{"formula": "tetragonal CuAgTlAlS₄", "sg": "I-4, no. 82", "xc": "MACE-MPA-0+D3(BJ) (machine-learned potential)", "isotropic shear modulus μ (Hill approximation) [GPa]": 16.88, "polycrystalline Young's modulus (Hill) [GPa]": 46.69, "C11 [GPa]": 86.50, "C12 [GPa]": 61.98, "C13 [GPa]": 60.33, "C33 [GPa]": 69.45}
{"formula": "rhombohedral SrTiO₃", "sg": "R-3, no. 148", "case": "(11-20) face, t_film = 10.7 Å", "experiment": "bulk SrTiO3 (perovskite, Pm-3m): smallest direct gap = 3.75 eV (ellipsometry)", "xc": "rev-vdW-DF2", "calculated smallest direct gap [eV]": 3.534}
{"formula": "InAt3", "sg": "C2/m", "xc": "r2SCAN+D3(BJ)", "volume per atom [Å³/atom]": 43}
{"formula": "cubic Rh₂NiGe", "sg": "Fm-3m, no. 225", "case": "(110) face, t_film = 4.2 Å", "xc": "HISS", "calculated electronic band gap [eV]": 0.0}
{"formula": "trigonal KRhTe₂", "sg": "P-3m1, no. 164", "case": "Rh-site Ir (Ir_Rh), on 1 of 9 sublattice sites", "xc": "r2SCAN+rVV10", "remark": "doubtful: it includes the strain energy of another functional's geometry", "energy of substitution [eV]": 0.4}
{"formula": "tetragonal Mg₅HfAg₄", "sg": "P4/mmm, no. 123", "case": "neutral Ag monovacancy (V_Ag) (12-fold site), 40-atom simulation cell, with respect to the elemental phases", "xc": "DFT-PBEsol", "formation enthalpy [eV]": 1.0}
{"formula": "Mg2CdZn3O6", "sg": "Pm", "case": "neutral Cd interstitial, 24-atom cell", "xc": "r2SCAN+D3(BJ)-ATM", "calculated electronic gap between occupied and empty levels [eV]": 0.708}
{"formula": "monoclinic Y₂Pt₂In₃", "sg": "C2/m, no. 12", "case": "(001) face, t_film = 20.3 Å", "xc": "DFT-PBEsol", "E_vac − EF [eV]": 4.0}
{"formula": "2H-MoS2", "sg": "P63/mmc", "case": "Se substituting for S, 1 in 16", "xc": "rVV10", "calculated widest band gap in the vicinity of the Fermi level [eV]": 0.808, "calculated electronic gap between occupied and empty levels [eV]": 0.808}
{"formula": "Sc2IrCoGa4", "sg": "Amm2", "case": "(010) surface, 4.1 Å film", "xc": "HISS", "E_vac − EF [eV]": 4.3}
{"formula": "orthorhombic GeO", "sg": "Imm2, no. 44", "case": "sheet, 1-layer-thick film", "xc": "DFT-HSE06", "ionization potential [eV]": 6.5}
{"formula": "rhombohedral Ti₄W₄C₅", "sg": "R3m, no. 160", "case": "C-site O (O_C) (site 2 of 3), on 1 of 10 sublattice sites", "xc": "DFT-r2SCAN", "energy of substitution [eV]": -2.0}
{"formula": "trigonal Ru₅Ni₃", "sg": "P3m1, no. 156", "case": "Ru-site Cu (Cu_Ru) (site 2 of 5), 5% Cu doping", "xc": "DFT-r2SCAN", "spin polarization near the Fermi level [%]": -18.21, "maximum local spin moment [μB]": 0.576}
{"formula": "trigonal LaZrSbO₆", "sg": "P312, no. 149", "xc": "MACE-MPA-0 (machine-learned potential)", "incompressibility [GPa]": 120}
{"formula": "monoclinic AgAu₃Cu₂Sn₂", "sg": "Pm, no. 6", "case": "neutral Ag monovacancy (V_Ag), 32-atom simulation cell, with respect to the elemental phases", "xc": "BEEF-vdW", "remark": "doubtful: it includes the strain energy of another functional's geometry", "formation enthalpy [eV]": -0.2}
{"formula": "A15 V₃Pd", "sg": "Pm-3n, no. 223", "case": "vanadium-site Li (Li_V), on 1 of 24 sublattice sites", "xc": "HSE12s", "N(E) within ~0.4 eV of EF [states/eV per atom]": 0.754}
{"formula": "RhAl3S6", "sg": "R-3", "case": "(11-20) surface, 12.0 Å film", "xc": "mBEEF", "CBM depth below vacuum [eV]": 5.8}
{"formula": "monoclinic Ga₂AlB₃As₆", "sg": "Cm, no. 8", "case": "neutral native B interstitial (Bᵢ), 48-atom simulation cell, with respect to the elemental phases", "xc": "r2SCAN+D3(BJ)", "remark": "doubtful: it includes the strain energy of another functional's geometry", "formation enthalpy [eV]": 2.8}
{"formula": "orthorhombic TiTaW₂", "sg": "Imm2, no. 44", "case": "(010) face, t_film = 6.8 Å", "xc": "WC", "E_vac − EF [eV]": 4.8}
{"formula": "trigonal VMo₂CrN₄", "sg": "P3m1, no. 156", "case": "neutral vanadium monovacancy (v_V), 32-site supercell", "xc": "PBEsol+DMFT", "highest long-lived on-site d-electron moment in the paramagnetic (PM) phase [μB]": 1.444, "max. instantaneous d moment [μB]": 2.333}
{"formula": "wurtzite ZnO", "sg": "P63mc", "experiment": "volume = 11.90 Å³/atom (298 K, diffraction)", "xc": "DFT-PBEsol", "volume per atom [Å³/atom]": 12}
{"formula": "monoclinic Cs₂PuO₂Cl₄", "sg": "C2/m, no. 12", "case": "(001) face, t_film = 11.8 Å", "xc": "DFT-r2SCAN", "remark": "doubtful: it includes the strain energy of another functional's geometry", "surface energy σ [J/m^2]": 0.0}
{"formula": "RuPt7Al8", "sg": "Pm-3m", "xc": "PBEsol+DMFT", "highest long-lived on-site d-electron moment in the paramagnetic (PM) phase [μB]": 0.224, "max. instantaneous d moment [μB]": 1.376, "m*/m_band": 1.072}
{"formula": "Mg2Pd4Pt2B", "sg": "I4/mmm", "xc": "optB86b-vdW", "calculated electronic band gap [eV]": 0.0}
{"formula": "monoclinic InAl₂N₂As", "sg": "Cm, no. 8", "case": "N-site S (S_N) (site 1 of 4), on 1 of 12 sublattice sites", "xc": "DFT-HSE06", "N(E) within ~0.4 eV of EF [states/eV per atom]": 0.066}
{"formula": "LaPS", "sg": "Pnma", "xc": "optB88-vdW", "remark": "doubtful: it includes the strain energy of another functional's geometry", "ΔEf [eV per atom]": -1.8}
{"formula": "orthorhombic BaMg₂S₃", "sg": "Immm, no. 71", "case": "(010) face, t_film = 12.9 Å", "xc": "DFT-PBEsol", "ionization potential [eV]": 4.7}
{"formula": "rhombohedral HoOF", "case": "(0001) face, t_film = 6.3 Å", "xc": "DFT-PBEsol", "net magnetization [μB/atom]": 1.3}
{"formula": "tetragonal Ca₂Pt₂Pd₂P₃", "sg": "I-4m2, no. 119", "xc": "DFT-PBEsol", "lowest optical phonon frequency at Γ (imaginary shown as negative) [cm⁻¹]": 62.66}
{"formula": "rhombohedral LuScO₂", "sg": "R-3m, no. 166", "xc": "DFT-HSE06", "ΔEf [eV per atom]": -3.0}
{"formula": "tetragonal Ir₄CoAl₅", "sg": "P4/mmm, no. 123", "xc": "PET-OMat-S (machine-learned potential)", "C44 [GPa]": 126.3, "Poisson's ratio (Hill)": 0.275, "longitudinal wave speed cL in a polycrystal [km/s]": 5.548, "transverse wave speed cT in a polycrystalline solid [km/s]": 3.092, "Debye temperature ΘD from the average sound velocity [K]": 432.6}
{"formula": "rhombohedral PbZnTe₂", "sg": "R3m, no. 160", "case": "sheet, 2 ML", "xc": "r2SCAN+D3(BJ)", "remark": "doubtful", "CBM depth below vacuum [eV]": 4.3}